Hf1 Os1 (space group Pm3̄m) (+2% biaxial strain parallel to (111), zero out-of-plane strain) was studied in rev-vdW-DF2, where its min. optical phonon freq. at Γ (imag. as negative) equals 137.6 cm^-1. Within PBEsol, a free-standing 2D crystal of Bi3 Sb1 Te6 (strained +3% along both in-plane axes) is found to have a calculated smallest valence-to-conduction band gap at the same k-point of 1.044 eV. Au1 Na1 Te1 (space group P6₃/mmc) was studied in PBE, where its min. optical phonon freq. at Γ (imag. as negative) equals 12.14 cm^-1. Ge9 Si6 Sn1 (space group P3m1) was studied in r2SCAN (remark: doubtful: it includes the strain energy of another functional's geometry), where its ΔH_f equals 0.06 eV per atom. Within r2SCAN, B2 C1 Mo3 (space group Amm2) is found to have a cell volume per atom of 11.0 Å^3/atom. Al1 O6 Sc2 Y1 (space group R3) was studied in LDA, where its mass density equals 4.617 g/cm^3, its average nearest-neighbor distance equals 1.967 Å, its unit-cell parameter a equals 5.248 Å, its c lattice constant equals 13.65 Å and its mean distance d_avg of the 6 nearest atoms from the Y site equals 2.277 Å. Within LDA, Lu1 O6 Y3 (space group R3) (+3.6% isotropic strain within the (0001) plane) is found to have a m_e* of 0.46 m_e. HfFe2 (space group Fd-3m) was studied in PBEsol, where its ΔH_f equals -0.38 eV per atom. N4 Nb1 Ti2 V1 (space group R3m) (-3% isotropic strain within the (101̄0) plane) was studied in PBEsol, where its cell volume per atom equals 9.1 Å^3/atom. Within PET-OMat-S (machine-learned potential), Co8 Nb3 Ti1 (space group P4̄m2) (remark: without LO-TO splitting) is found to have a highest optical phonon frequency at Γ of 357 cm^-1. O6 Sn1 Sr2 Ti1 (space group I4/m) (ε_[001] = +3%, uniaxial) was studied in PET-OMAD-S (machine-learned potential), where its cell volume per atom equals 12.6 Å^3/atom. CrTaS2Se2 (space group P3m1) was studied in rev-vdW-DF2, where its cell volume per atom equals 19.0 Å^3/atom. A free-standing 2D crystal of Ge1 In1 Sb1 Te4 was studied in PBE (remark: doubtful: it includes the strain energy of another functional's geometry), where its ΔH_f equals -0.13 eV per atom. Ca4Fe6WO16 (space group Fmm2) was studied in PBE+U, where its unit-cell parameter a equals 13.88 Å, its b-axis length equals 13.88 Å and its c lattice constant equals 9.846 Å. Within PBEsol0, Al2 O6 Sc1 Y1 (space group P3̄m1) is found to have a calculated smallest valence-to-conduction band gap at the same k-point of 6.446 eV. Ge1 Mg1 O5 Ti1 (space group Amm2) (+1.2% isotropic strain within the (010) plane) was studied in PBEsol, where its unit-cell parameter a equals 10.00 Å, its b-axis length equals 3.637 Å, its c lattice constant equals 9.848 Å, its mass density equals 4.169 g/cm^3, its average nearest-neighbor distance equals 1.886 Å and its shortest Mg–neighbor distance in the first coordination shell equals 1.971 Å. O4 Si1 Ti1 (space group F4̄3m) (keeping the GeSiO₄ lattice) was studied in AM05, where its polycrystalline Poisson's ratio ν (Hill average) equals 0.443, its aggregate compressional wave velocity V_P equals 9.257 km/s, its speed of sound (shear waves, polycrystal) equals 2.971 km/s and its Θ_D (elastic) equals 375.0 K. Fe1 Mn2 Ni1 (space group P4/mmm) (-2.25% biaxial strain parallel to (100), zero out-of-plane strain) was studied in PBE, where its net magnetization equals 1.77 μ_B/atom. ZrNb2MoN4 (space group P-3m1) was studied in PET-OMAD-S (machine-learned potential), where its ΔH_f equals -1.10 eV per atom. Within r2SCAN, ZrO2 (space group Ccce) (on the lattice of TiO2) is found to have a maximum phonon frequency at Γ (simulation cell) of 856.0 cm^-1. Cl1 K1 was studied in SCAN, where its cell volume per atom equals 30.6 Å^3/atom. Experiment gives it a volume of 30.94 Å³/atom (diffraction). Within r2SCAN, WMoSe4 (space group P-6m2) is found to have a calculated electronic band gap of 0.89 eV. As measured, Mo0.5W0.5Se2 (monolayer, P63/mmc) has an optical gap of 1.63 eV (monolayer, 12 K, photoluminescence). Within PET-OMat-S+D3(BJ) (machine-learned potential), Bi7 Cs3 Se12 (space group Cm) (ε_[100] = -1%, uniaxial) is found to have a strain energy of 0.336 meV atom⁻¹ and a uniaxial normal stress (compression negative) of -0.328 GPa. Within MACE-MPA-0 (machine-learned potential), TaIrAl2 (space group I-4m2) (+2.4% uniaxial strain along [110], other dimensions held) is found to have a strain energy of 8.670 meV atom⁻¹ and a uniaxial normal stress (compression negative) of 7.222 GPa. Nb3Ir (space group Pm-3n) (+2.4% biaxial strain in the (001) plane, other dimensions held) was studied in PBEsol, where its calculated electronic band gap equals 0.00 eV. When unstrained Nb3Ir (A15, Pm-3n) is measured, the band gap is 0 eV (a metal, no gap). Within r2SCAN, Sr2TiMoO6 (space group I4/m) is found to have a net magnetization of 0.19 μ_B/atom. Within PBE, Al2 Rh1 Ru1 (space group P2/m) (P4/mmm atomic arrangement) is found to have a cell volume per atom of 13.6 Å^3/atom. Li2 Nb1 P1 S6 (space group R3) (ε_[11̄00] = +1%, uniaxial) was studied in PBE+D3(BJ), where its cell volume per atom equals 19.6 Å^3/atom. Cs3 Ga1 P2 (space group C2/c) was studied in PBE+D3(BJ) (remark: doubtful: it includes the strain energy of another functional's geometry), where its ΔH_f equals -0.37 eV per atom. Within WC, Ge1 Si1 Sn2 (space group R3m) (ε_[112̄0] = +2.4%, uniaxial) is found to have a calculated electronic band gap of 0.00 eV. Within r2SCAN, S1 Se2 Te1 Zn4 (space group P3m1) (+1.6% isotropic strain within the (0001) plane) is found to have a strain perpendicular to the (0001) plane of -0.872 %. Nb1 W3 (space group Pm3̄m) was studied in PBE, where its cell volume per atom equals 16.9 Å^3/atom.